HSE06 gives tetragonal Hf4CdBa3O12 (space group No. 139) a cell volume per atom of 14.1 Å³ per atom.

r²SCAN predicts that B2 HgNd has a cell volume per atom of 27.7 Å³ per atom. In the lab, it shows a volume of 26.98 Å³/atom (diffraction).

r²SCAN gives SrNi5Ge2P (space group Cmcm) a cell volume per atom of 14.4 Å³ per atom.

r²SCAN gives cubic V7MgO8 (space group No. 225) a cell volume per atom of 9.8 Å³ per atom.

r2SCANh gives cubic TaYRa2O6 (space group No. 225) a cell volume per atom of 15.5 Å³ per atom.

r2SCAN+U predicts that trigonal Ni2Ba2O5 (space group No. 156) has a cell volume per atom of 15.2 Å³ per atom.

r2SCAN+U gives monoclinic TcCoLa2O6 (space group No. 14) a cell volume per atom of 12.6 Å³ per atom.

r²SCAN predicts that tetragonal BeF2 (space group No. 122) has a cell volume per atom of 12.5 Å³ per atom. In experiments on BeF2 (P6222), the volume is 12.43 Å³/atom (diffraction).

r2SCAN+rVV10 predicts that monoclinic Ac3YTe6 (space group No. 11) has a cell volume per atom of 35.5 Å³ per atom.

r²SCAN gives cubic NiMnSb (space group No. 216) a cell volume per atom of 18.6 Å³ per atom. In experiments on NiMnSb (F-43m), the volume is 17.29 Å³/atom (diffraction).

PBEsol gives triclinic Bi4O5Se (space group No. 2) a cell volume per atom of 17.6 Å³ per atom.

r2SCAN+rVV10 predicts that CS3Cl4 (space group P-1) has a cell volume per atom of 27.7 Å³ per atom.

r²SCAN predicts that orthorhombic Ni2Na3SbO6 (space group No. 70) has a cell volume per atom of 10.6 Å³ per atom.

PBE predicts that rhombohedral Li3SO4Br (space group No. 160) has a cell volume per atom of 13.7 Å³ per atom.

PBE gives tetragonal VAgO3 (space group No. 119) a cell volume per atom of 21.0 Å³ per atom. In experiments on VAgO3 (C2/c), the volume is 14.08 Å³/atom (diffraction).

HSEsol predicts that monoclinic In2Te3 (space group No. 9) has a cell volume per atom of 35.3 Å³ per atom. In experiments on In2Te3 (F-43m), the volume is 35.18 Å³/atom (diffraction).

r2SCAN+rVV10 predicts that monoclinic Cr2NiS4 (space group No. 12) has a cell volume per atom of 16.1 Å³ per atom.

r2SCAN+rVV10 gives monoclinic SrN6 (space group No. 15) a cell volume per atom of 14.3 Å³ per atom.

r²SCAN gives tetragonal Fe2CaSi2 (space group No. 139) a cell volume per atom of 15.8 Å³ per atom.

r²SCAN predicts that orthorhombic RuNaCsO3 (space group No. 63) has a cell volume per atom of 16.1 Å³ per atom.

r²SCAN predicts that cubic SnS2 (space group No. 227) has a cell volume per atom of 23.7 Å³ per atom.

r²SCAN predicts that tetragonal RuRbO2 (space group No. 122) has a cell volume per atom of 16.7 Å³ per atom.

r2SCAN+rVV10 predicts that tetragonal ScTlTe2 (space group No. 140) has a cell volume per atom of 33.4 Å³ per atom.

r2SCAN+rVV10 gives hexagonal Cd3K2CsSb3 (space group No. 193) a cell volume per atom of 36.0 Å³ per atom.